Simulation summary

Within PBE+D3(BJ), Pt3Se8Zr [P2/m] (under biaxial strain of +0.8% in the (001) plane) is found to have a lattice parameter a of 6.422 Å, a lattice constant b of 3.782 Å, a c lattice constant of 10.61 Å, a mass density of 8.434 g/cm³, a mean nearest-neighbor separation of 2.555 Å and a smallest first-neighbour distance of zirconium of 2.691 Å.

Within PBE+D3(BJ), AsCl4Cu [C2/m] is found to have a mass density of 3.390 g/cm³, a mean nearest-neighbor separation of 2.485 Å, a lattice parameter a of 11.77 Å, a lattice constant b of 3.593 Å, a c lattice constant of 6.532 Å and an interaxial angle β in the conventional cell of 96.20 deg.

NiPt3Si4 [Pmc2_1] was studied in SevenNet-l3i5 (machine-learned potential) (remark: without LO-TO splitting), where its highest-frequency Γ mode without LO–TO splitting equals 390 cm⁻¹.

GeSb3Te7Y [P3m1] was studied in rev-vdW-DF2, where its volume per atom equals 32 Å³/atom.

Within PBE+D3(BJ), Zn4S3Se [P3m1] (remark: without LO-TO splitting) is found to have a highest-frequency Γ mode without LO–TO splitting of 361 cm⁻¹.

Within r²SCAN, a sheet of GeSb2Te4 is found to have a computed electronic band gap of 0.8 eV.

GeMg2O6Ti [R3] was studied in PBE+U (remark: doubtful), where its electron effective mass equals 1.35 m_e.

Within GGA-PBE, Co2NiPt [P4/mmm] (with the lattice vectors of FeCo2Ni) is found to have an intraband plasma energy for polarisation parallel to the c axis of 7.008 eV, a directionally averaged resistivity–mean free path product of 5.851 10⁻¹⁶ Ω m², an in-plane ρλ product of 6.053 10⁻¹⁶ Ω m² and a ρ0 × λ (∥ c) of 5.486 10⁻¹⁶ Ω m².

A sheet of GeSe (-3% biaxial strain in its plane) was studied in GGA-PBEsol (remark: doubtful: the k-points may have missed a band edge, or a crossing of bands), where its IP equals 3.8 eV.

Within GGA-PBE, GaP (under biaxial strain of -2% in the (001) plane) is found to have a total energy per atom referenced to zero strain of 7.561 meV atom⁻¹ and a mean in-plane normal stress in the tension-positive convention of -2.872 GPa.

Within r²SCAN, a sheet of PbI2 is found to have a lowest ω_opt(Γ) (< 0 if imaginary) of 54.72 cm⁻¹.

wurtzite CdSe [P6_3mc] (ε_[0001] = +3%, uniaxial) was studied in GGA-PBE, where its computed electronic band gap equals 0.4 eV. As measured, unstrained CdSe (P63mc) has a band gap of 1.7 eV (300 K).

MoO3 [Cmcm] was studied in rSCAN (remark: doubtful: it includes the strain energy of another functional's geometry), where its relative energy E_rel (reference: P21/m structure) equals 19.91 meV atom⁻¹.

Within GGA-PBEsol, Ba2Cd3Li2Sn3 [Cm] ((100)-plane biaxial strain: -2.25%, cell clamped out of plane) (remark: doubtful: the k-mesh, or the interpolation on it, may be too coarse) is found to have a mean nearest-neighbor separation of 2.859 Å, a smallest first-neighbour distance of tin of 2.644 Å and a longest center-to-vertex distance in the Sn coordination polyhedron of 3.005 Å.

Within CHGNet 0.3.0 (machine-learned potential), β-Si2Sr (ε_[001] = +1.2%, uniaxial) is found to have a volume per atom of 23 Å³/atom. In the lab, unstrained Si2Sr (I41/amd) shows a volume of 22.63 Å³/atom (diffraction).

HfN6Zr5 [C2/m] (under biaxial strain of -1% in the (100) plane) was studied in GGA-PBEsol, where its longest center-to-vertex distance in the Zr coordination polyhedron equals 2.295 Å and its (100) out-of-plane strain equals 0.617 %.

BGaN2 [R3m] (under 20 GPa) was studied in WC, where its electron effective mass equals 0.43 m_e.

MgNi2O3 [P-3m1] (under biaxial strain of -3% in the (0001) plane) was studied in PBE+U (remark: doubtful), where its electron effective mass equals 0.33 m_e.

Within GGA-PBE, Fe2Ni8PdPt [P2/m] (under biaxial strain of +2% in the (001) plane) is found to have a lattice parameter a of 5.252 Å, a lattice constant b of 3.676 Å, a c lattice constant of 8.005 Å, a mass density of 10.02 g/cm³, a mean nearest-neighbor separation of 2.510 Å and a smallest first-neighbour distance of nickel of 2.486 Å.

Within PET-OMAD-S (machine-learned potential), Ti2W3 [Fmmm] is found to have a volume per atom of 16 Å³/atom.

WMoO6 [P4cc] was studied in RPBE (remark: doubtful), where its average high-frequency dielectric constant equals 8.290 and its static refractive index n(0) averaged over directions equals 2.879.

CuO6SbSr2 [Fm-3m] was studied in GGA-PBEsol, where its lattice parameter a equals 7.879 Å, its mass density equals 6.199 g/cm³, its mean nearest-neighbor separation equals 2.126 Å, its smallest first-neighbour distance of copper equals 1.958 Å and its longest center-to-vertex distance in the Cu coordination polyhedron equals 1.958 Å.

A sheet of As2CdS6Sn (with the lattice vectors of CdP2SnS6) was studied in r²SCAN, where its computed electronic band gap equals 1.2 eV.

Within revTPSS, IrPt [Cmmm] is found to have a ΔEf of 0.2 eV per atom.

orthorhombic Bi2O5Si [Cmc2_1] was studied in SevenNet-l3i5 (machine-learned potential), where its ΔEf equals -1.8 eV per atom.

Within MACE-MPA-0 (machine-learned potential), PbSe2Sn [P4/mmm] is found to have a volume per atom of 29 Å³/atom.

Within GGA-PBEsol, AlGaIn2O6 [P-6m2] (ε_[0001] = +2.25%, uniaxial) is found to have a total energy per atom referenced to zero strain of 3.558 meV atom⁻¹ and a longitudinal stress in uniaxial tension (+) or compression (−) of 4.784 GPa.

Mo3WO8 [Immm] (at 20 GPa) was studied in GGA-PBEsol, where its density of states N(E) averaged over approximately EF ± 0.4 eV equals 0.276 states/eV per atom.

Within GGA-PBEsol, O9Pb3SnTi2 [Cm] is found to have a ΔEf of -2.1 eV per atom.

Ca2GaIn [Amm2] was studied in rev-vdW-DF2, where its density of states N(E) averaged over approximately EF ± 0.2 eV equals 0.474 states/eV per atom and its average Fermi velocity equals 5.643 10⁵ m/s.

Ga4InP5 [I-4m2] was studied in HSE, where its computed Eg^dir equals 2.185 eV.

Within LDA, FOV [P2_1/c] is found to have a d_min(V–any atom) of 1.957 Å.